1. WMoTe4 [P-6m2]: optB88-vdW volume 27.0 Å³ per atom
2. MoAl5 [P6322]: LAK volume 15.3 Å³ per atom [experiment: volume 15.43 Å³/atom (diffraction)]
3. SrCuNiAs2 [I-4m2]: PET-OMat-S (machine-learned potential) volume 18.3 Å³ per atom
4. sphalerite (ZnS): WC volume 19.2 Å³ per atom [experiment: volume 19.78 Å³/atom (diffraction)]
5. HfMoO5 [I4mm], at 2.5 GPa: PBEsol volume 18.7 Å³ per atom
6. GeSi5N8 [Pm], -2.25% uniaxial strain along [001]: GFN1-xTB (tight binding) volume 11.5 Å³ per atom
7. FeCu2PtNi4 [P4mm]: PBE volume 11.9 Å³ per atom
8. VNbO4 [Pmmm]: PBE volume 11.2 Å³ per atom
9. Ru4Pt [I4/mmm]: PBE volume 14.2 Å³ per atom
10. KMgScN2 [P-4m2], +0.8% [001] uniaxial strain: AM05 volume 19.2 Å³ per atom
11. Al2TeSe [P4/mmm]: TPSS volume 20.8 Å³ per atom
12. CoVO4 [Cmmm]: CHGNet 0.3.0 (machine-learned potential) volume 9.7 Å³ per atom
13. BaSrCuO3 [Imm2]: SevenNet-l3i5 (machine-learned potential) volume 16.3 Å³ per atom
14. cubic NaTaO3: AM05 volume 12.3 Å³ per atom [experiment: volume 12.15 Å³/atom (diffraction)]
15. Zn2InAlO5 [P63/mmc]: SevenNet-l3i5 (machine-learned potential) volume 11.8 Å³ per atom
16. SnSi4Ge5 [I-4], -1% uniaxial strain along [100]: PBEsol volume 22.5 Å³ per atom